## C49 ZrSi2
optB88-vdW results
volume per atom: 17.0 Å3/atom
lab value: volume = 16.71 Å³/atom (diffraction)

## Nb5Ge3 (I4/mcm)
rev-vdW-DF2 results
volume per atom: 16.6 Å3/atom

## defect chalcopyrite ZnGa2Se4, on the r2SCAN structure
QSGW results
computed band-gap energy: 3.35 eV
lab value: band gap = 2.2 eV (defect chalcopyrite, 298 K, approximate)

## ZnB12O14(OH)10 (P21/c)
PBEsol results
cell length c: 8.665 angstrom

## ZnSc2S4 thiospinel
BEEF-vdW results
formation enthalpy: -1.64 eV/atom

## tetragonal KCuF3 (I4/mcm)
B3LYP results
volume per atom: 14.2 Å3/atom
lab value: volume = 13.49 Å³/atom (diffraction)

## TaCl5 (C2/m)
HSE06+D3 results
formation enthalpy: -1.50 eV/atom
lab value: formation enthalpy = -859 kJ/mol (monoclinic, 298 K)

## CrB-type ZrNi
B3LYP results
Debye temperature: 307 K
lab value: Debye temperature = 270 K (CrB type)

## cubic CsPbCl3 (Pm-3m)
PBE0 results
G_iso: 9.87 GPa
E_iso: 25.9 GPa
isotropic Poisson ratio ν: 0.311
C11: 52.0 GPa
C12: 8.3 GPa
C13: 8.3 GPa
lab value: shear modulus = 5.67 GPa (cubic perovskite, 323 K, Hill average of single-crystal constants, pulse ultrasonic elastic constants), Poisson's ratio = 0.373 (cubic perovskite, single crystal, 323 K, isotropic Hill average from single-crystal elastic constants, ultrasonic pulse)

## EuOs4Sb12 (Im-3)
r2SCAN+rVV10, corrected for spin-orbit coupling results
formation enthalpy: -0.21 eV/atom

## gurimite (Ba3V2O8)
PBE+U results
volume per atom: 16.3 Å3/atom
lab value: volume = 15.70 Å³/atom (diffraction)

## SbF3 (Ama2)
vdW-DF3-opt2 results
formation enthalpy: -2.41 eV/atom
lab value: formation enthalpy = -899.4 kJ/mol

## RhSi (P21/c)
r2SCAN-L results
formation enthalpy: -0.68 eV/atom
lab value: RhSi (P213): formation enthalpy = -122.17 kJ/mol

## NaSmP2S6 (P21/c)
r2SCANh results
cell parameter a: 11.717 angstrom
lattice parameter b: 7.349 angstrom
cell length c: 11.117 angstrom
lattice parameter β: 111.63 degrees

## B2 YIr (Pm-3m)
BLYP results
formation enthalpy: -1.00 eV/atom
lab value: formation enthalpy = -132 kJ/mol (powder, direct synthesis calorimetry at 1473 K)

## CsCl-type TmCd (Pm-3m)
HSE06 results
Debye temperature: 216 K